At the GFN1-xTB (tight binding) level, Ga2AlP3 (space group I-4m2) (+3% equibiaxial strain in (001)) shows an average volume per atom of 23 Å3/atom.
According to r2SCAN meta-GGA, Rb2PbCd2Se4 (space group C2/m) (+3% uniaxial strain along [010]) has an average volume per atom of 32 Å3/atom.
At the PET-OMat-S (machine-learned potential) level, Sn3Ge2SiN8 (space group R3m) (under 1.5 GPa) shows an average volume per atom of 11 Å3/atom.
At the PET-MAD-S 1.6 (machine-learned potential) level, YZrCd2 (space group P4/mmm) shows an average volume per atom of 24 Å3/atom.
At the DFT-LDA level, Y4AgAl3 (space group I4/mmm) shows an average volume per atom of 22 Å3/atom.
According to HSE06 hybrid DFT, PtZn2In (space group I-4m2) has an average volume per atom of 16 Å3/atom.
At the r²SCAN+SOC level, ZnAl2GeN4 (space group I-42m) shows an average volume per atom of 11 Å3/atom.
According to rVV10, ThOHF (space group R-3m) has an average volume per atom of 13 Å3/atom.
At the vdW-DF3-opt2 level, Hg2Be4S3Se3 (space group P3m1) shows an average volume per atom of 19 Å3/atom.
According to DFT (PBEsol), Zr3TiO8 (space group P-43m) (+0.8% equibiaxial strain in (001)) has an average volume per atom of 11 Å3/atom.
At the DFT (PBEsol) level, MoNiAl2 (space group Fm-3m) shows an average volume per atom of 13 Å3/atom.
At the DFT (PBEsol) level, PtNiGe2 (space group Pmc2_1) shows an average volume per atom of 15 Å3/atom.
At the PET-OMAD-S (machine-learned potential) level, BSi2P (space group I-42d) shows an average volume per atom of 15 Å3/atom.
According to rVV10, Hf2PtS5Se (space group P3m1) (+1% uniaxial strain along [1-100]) has an average volume per atom of 22 Å3/atom.
At the WC level, ScInGa2N4 (space group P3m1) shows an average volume per atom of 13 Å3/atom.
At the r2SCAN meta-GGA level, GaAl3N3P (space group Amm2) (uniaxially strained by -1% along [010]) shows an average volume per atom of 13 Å3/atom.
According to DFT (PBEsol), Ca2PtAu (space group Amm2) has an average volume per atom of 23 Å3/atom.
At the r²SCAN0 level, Ag2HgGeS3Te (space group Cm) (+3% equibiaxial strain in (001)) shows an average volume per atom of 25 Å3/atom.
According to DFT (PBEsol), VB2 (space group R-3m) (uniaxially strained by -0.8% along [0001]) has an average volume per atom of 8 Å3/atom. In the lab, unstrained VB2 (P6/mmm) shows a volume of 7.93 Å³/atom (295 K, diffraction).
According to TM, MgY3O (space group Pm-3m) has an average volume per atom of 22 Å3/atom.
At the DFT (PBEsol) level, MnP-type PdSi (space group Pnma) (-1.2% uniaxial strain along [001]) shows an average volume per atom of 15 Å3/atom. As measured, unstrained PdSi (Pnma) has a volume of 14.65 Å³/atom (diffraction).
At the DFT (PBEsol) level, BaSrS2O8 (space group R-3) (at 5 GPa) shows an average volume per atom of 13 Å3/atom.
According to r²SCAN+D3(BJ), AgAuS (space group P2_1/m) (+2% equibiaxial strain in (100)) has an average volume per atom of 22 Å3/atom.
According to CHGNet 0.3.0 (machine-learned potential), Ca5B3O9F (space group Cm) (under 6 GPa) has an average volume per atom of 12 Å3/atom. Experimentally, Ca5B3O9F (Cm) at ambient pressure has a volume of 12.59 Å³/atom (diffraction).
At the r²SCAN+SOC level, VRu2Zn (space group P4/mmm) (under 12 GPa) shows an average volume per atom of 13 Å3/atom.
At the HISS+SOC level, Cs3Rb5S4 (space group Pm) shows an average volume per atom of 38 Å3/atom.
At the r2SCAN meta-GGA level, MgCdGe2P4 (space group I-4) shows an average volume per atom of 22 Å3/atom.
At the r2SCAN meta-GGA level, Pb2Fe2OS2F2 (space group I4/mmm) (under 6 GPa) shows an average volume per atom of 15 Å3/atom.
According to r2SCAN meta-GGA, Ga2AlN2P (space group Imm2) (+1% equibiaxial strain in (100)) has an average volume per atom of 14 Å3/atom.
At the r²SCAN+D3(BJ) level, Hf3Te2 (space group I4/mmm) (-0.75% equibiaxial strain in (001)) shows an average volume per atom of 24 Å3/atom.
According to DFT (PBEsol), HfTi2GeO8 (space group C2/m) has an average volume per atom of 11 Å3/atom.
According to OFR2, HfTaGaC (space group P-3m1) has an average volume per atom of 15 Å3/atom.